Calculated properties

MACE-MPA-0 (machine-learned potential) run on AuTe2I in Pmma, -3% biaxial strain in the (010) plane finished: mean atomic volume = 33 Å³ per atom [expt.: unstrained AuTe2I (Pmma): volume = 30.24 Å³/atom (diffraction)]